Simulation summary

Task: estimate the r²SCAN result for AuGa [Pnma].
Answer: density 12.48 g/cm³, energy relative to the most stable decomposition products -17 meV atom⁻¹, cohesive energy per atom 3.33 eV per atom and density of states at the Fermi level 0.25 per eV per atom

Task: estimate the GGA-PBEsol result for scheelite-type CaF4Zn.
Answer: modulus of rigidity 20 GPa and Young's modulus E 55 GPa

Task: estimate the r²SCAN result for zirconium tin telluride (ZrSnTe) [P4/nmm].
Answer: avg. imaginary dielectric constant from band-to-band transitions (800–2500 nm) 10.0, mean absorption cross section per unit volume of a small sphere in water at wavelengths from 700 to 1350 nm 3.2 μm² per μm³ and mean absorption cross section per unit volume of a small sphere in water at wavelengths from 400 to 700 nm 9.2 μm² per μm³

Task: estimate the HSE result for ordered Cd0.5Zn0.5Se0.5S0.5 [I2_12_12_1].
Answer: largest principal value of the lattice thermal conductivity tensor at 300 K (HSE06, phonon BTE) 8.44 W/(m·K) and κ_L enhancement of the isotopically pure crystal over natural abundance at 300 K in HSE06 2.1 %

Task: estimate the Kwant, on bands from HSE06 with spin-orbit coupling result for hafnium tin oxide (HfSnO4) [P2/c] (remark: or less).
Answer: tunnel diode peak current density J_P -6 log₁₀ of A/cm² and reverse tunneling current at V_R = 0.3 V -6 log₁₀ of A/cm²

Task: estimate the r²SCAN result for NiPd2Sn4 [R-3m].
Answer: modulus of rigidity 38 GPa and Young's modulus E 102 GPa

Q: What does GGA-PBEsol give for the Ni-Al compound Ni7Al [I4/mmm]?
A: The volume is 11 Å³/atom.

Task: estimate the r2SCAN+rVV10 result for the cubic BiRb3 (311) surface (remark: perhaps lowered by a distortion).
Answer: surface formation energy 0.3 J m-2

Q: What does HSEsol give for ordered In0.25Al0.75Te [P6_3mc]?
A: The ΔH_f is -0.4 eV per atom.

Task: estimate the r2SCAN+rVV10 result for the (110) surface of In2PbTe [I-42d].
Answer: surface formation energy 0.4 J m-2

Task: estimate the the bands' velocities (r2SCAN, with PBEsol's spin-orbit correction) result for the Ag-Au compound Ag3Au4 [Immm].
Answer: plasma energy ħω_p calculated with r2SCAN, including any SOC shift 7.79 eV

Task: estimate the r2SCAN+U result for iron titanium oxide (Fe13Ti7O30) [P1].
Answer: modulus of rigidity 74 GPa and Young's modulus E 197 GPa

Task: estimate the r²SCAN result for PdS3Si [C2/m].
Answer: ΔH_f -0.6 eV per atom

Task: estimate the r²SCAN result for the Mn-Pd compound MnPd2 [Pnma].
Answer: modulus of rigidity 61 GPa and Young's modulus E 161 GPa

Q: What does r2SCAN+rVV10 give for Y5CdTe4 [I4/m]?
A: The net spin moment is 0.0 μ_B/atom.

Q: What does strained cells' stresses (r2SCAN) give for rubidium copper tantalum sulfide (RbCu2TaS4) [Ama2]?
A: The longitudinal modulus C_L as entered in AMSET is 39 GPa.

Q: What does r²SCAN give for the Li-Cd compound Li8Cd3 [R-3m]?
A: The calculated energy gap is 0.0 eV.

Q: What does r2SCAN+rVV10, from the optical spectrum give for S2SbSc4 [Cmcm]?
A: The plasma frequency of the conduction electrons is 2.14 eV.

Task: estimate the r2SCAN+rVV10 result for the (201) face of yttrium mercury telluride (Y4HgTe3) [Cmmm].
Answer: surface formation energy 0.7 J m-2

Task: estimate the Boltzmann equation in r2SCAN result for copper magnesium gallium selenide (CuMg2GaSe4) [I-42m].
Answer: proportion of κ_L due to wave-like phonon tunnelling at 300 K (Boltzmann equation, r2SCAN) 2.07 %, ratio of κ_L in the most conductive direction to that in the least conductive at 300 K (Boltzmann transport, r²SCAN) 1.08, smallest principal value of the lattice thermal conductivity tensor at 300 K from the Boltzmann transport equation with r²SCAN 5.49 W/(m·K), mode-averaged phonon linewidth normalized by frequency at 300 K with the r2SCAN meta-GGA 1.6 % and κ_l,avg (300 K, phonon BTE, r2SCAN) 5.77 W/(m·K)

Task: estimate the AMSET without the carriers' screening of phonons (r2SCAN's bands fitted to HSE06's, without spin-orbit coupling) result for ZnInAsS [R3m] (temperature: 600, bands: hse06, carriers: holes, doping: 19).
Answer: AMSET-predicted Seebeck coefficient α at n_h = 10¹⁹ cm⁻³ and T = 600 K 399 uV/K, maximum p-type power factor at 600 K from AMSET 18.2 μW/(cm K²), peak thermoelectric power factor (PF) for holes along the most favorable axis calculated with AMSET at 600 K 27.0 μW/(cm K²), best-to-worst-axis S²σ ratio at 600 K from AMSET, at the hole concentration that maximises the best-axis S²σ 40.1 and maximum p-type thermoelectric figure of merit at 600 K (assumed κ_L) 0.68

Q: What does a model fitted to full electron-phonon transport (PBEsol, on bands fitted to HSE06's, with spin-orbit coupling) give for P2S6Sn [R3] (remark: not converged)?
A: The optimised power factor S²σ for hole doping (directional mean, model calibrated on full matrix elements) is 9.0 μW/(cm K²).

Q: What does r2SCAN+U give for magnesium nickel oxide (MgNi4O8) [Imm2]?
A: The net spin moment is 0.2 μ_B/atom.

Task: estimate the anisotropic Eliashberg theory in r2SCAN result for the Sr-Pd-In compound SrPdIn2 [Cmcm].
Answer: anisotropic Eliashberg T_c (r2SCAN, with any spin-orbit correction) 0.0 K

Task: estimate the a calculation of effective masses (r2SCAN on HSE06+D3's structure, without spin-orbit coupling) result for cristobalite-like GeSe2 [I-42d].
Answer: magnitude of the exchange splitting of the conduction band edge 0.00 eV, energy separation to the next conduction band at the CBM 0.00 eV, minimum splitting between the top two valence bands near the VBM 0.22 eV, smallest principal effective mass of holes 0.47 m_0, largest principal effective mass of holes 0.83 m_0 and absolute VBM offset between spin channels 0.00 eV

Task: estimate the derived from AMSET without the carriers' screening of phonons (r2SCAN's bands fitted to HSE06's, with spin-orbit coupling), and from the phonons' Boltzmann equation (r2SCAN+rVV10) result for chalcopyrite AgGaS2 [I-42d].
Answer: peak dimensionless figure of merit for electron carriers at 300 K with the calculated phonon thermal conductivity κ_ph 0.0903

Q: What does r²SCAN give for Al2SSi [I-42d]?
A: The density is 2.19 g/cm³, the energy relative to the most stable decomposition products is 77 meV atom⁻¹ and the cohesive energy per atom is 4.14 eV per atom.

Task: estimate the r²SCAN result for the (20-1) face of Mg-Cu-Al compound Mg3Cu4Al2 [C2/m].
Answer: surface formation energy 1.4 J m-2

Q: What does spin-polarised G₀W₀@r2SCAN (with PBEsol+U's spin-orbit coupling added) give for copper manganese oxide (CuMnO2) [C2/m] (start: r²SCAN)?
A: The r2SCAN+G0W0 band gap with SOC is 1.58 eV, the exchange splitting of the conduction band edge from G0W0 on top of r2SCAN including spin-orbit coupling is 0.00 eV and the spin-orbit-corrected offset of the lowest empty d level above E_C in single-shot GW starting from r2SCAN is 0.00 eV.

Q: What does r²SCAN give for the (10-10) face of barium tantalum oxide (Ba4Ta2O9) [P-62m]?
A: The surface formation energy is 1.0 J m-2.

Q: What does r²SCAN give for Ni?
A: The volume is 11 Å³/atom.
As measured, it has a volume of 10.94 Å³/atom (diffraction).

Q: What does phonons at Γ and the response to a field (r2SCAN) give for ordered CuIn0.5Al0.5S2 [I-4]?
A: The DC dielectric constant specified in the AMSET settings is 9.3 and the effective polar optical phonon energy is 38 meV.